Simulation summary

formula; space group; system; method; remark; result; lab value
hexagonal WO3; P6/mmm; -; DFT (PBE); -; "VRH shear modulus G 112.5 GPa; Hill-averaged Young's modulus 278.5 GPa; total-energy difference E − E_P4/nmm 25.96 meV atom⁻¹; Poisson's ratio (Voigt–Reuss–Hill average) 0.237; longitudinal sound speed in the polycrystalline material 7.229 km/s"; -
GaB5N4P2; Amm2; -; PBE0@PBE; -; calculated min. direct gap 1.924 eV; -
Ba4InNbO8; C2/m; at a pressure of 6 GPa; GLLB-SC; doubtful; me* 2.00 mₑ; -
W2MoO9; Cmmm; +3% biaxial strain in the (001) plane, other dimensions held; DFT (PBEsol); -; "average nearest-neighbor distance ⟨dNN⟩ 1.924 Å; shortest W nearest-neighbour distance 1.901 Å; longest W–neighbour distance in the first coordination sphere 1.951 Å"; -
YTaO4; Cmmm; -; DFT (r2SCAN); -; heat of formation -3.42 eV/atom; YTaO4 (M' monoclinic, P2/c): formation enthalpy = -2067 kJ/mol, or -3.571 eV/atom (powder, 298 K, oxide melt solution calorimetry with literature oxide enthalpies)
Mg2CdZn2O5; R3m; -1% uniaxial strain along [11-20]; SevenNet-0+D3(BJ) (machine-learned potential); -; "E(ε) − E(0) 0.381 meV atom⁻¹; uniaxial stress (+ tensile, − compressive) -0.958 GPa"; -
MgZnCrO4; P4322; -; PBE+U; -; magnetic moment per atom 0.29 μB/atom; -
CoNi3Si4; Pm; at a pressure of 4 GPa; GFN1-xTB (tight binding); -; average volume per atom 12.8 A^3/atom; -
Cs2ClBr; P4/mmm; -; DFT (PBEsol); -; average volume per atom 36.0 A^3/atom; -
MnTe; -; freestanding sheet, in the CuTe lattice; DFT (PBE); doubtful; WF 4.23 eV; -
Si6GeSn5; P3m1; -2% biaxial strain in the (0001) plane; DFT (PBE); -; out-of-plane strain normal to (0001) 0.707 %; -
Ge3Si; C2/m; -3% biaxial (001) strain at constant perpendicular cell length; PET-MAD-S 1.6 (machine-learned potential); -; lowest zone-centre optic mode frequency (negative when imaginary) 63.81 cm-1; -
BaPd2Sb2; P4/mmm; -; DFT-LDA; doubtful: it includes the strain energy of another functional's geometry; heat of formation -0.69 eV/atom; -
CdHg4Te5; I-4m2; +1.5% biaxial strain parallel to (100); Stillinger-Weber (force field); -; average volume per atom 34.3 A^3/atom; -
LaScO3; P3m1; -; DFT-LDA; -; orientationally averaged effective hole mass (harmonic average) 1.987 mₑ; -
LiNbO3-type MnSnO3; -; -; DFT (r2SCAN); -; calculated min. direct gap 0.277 eV; -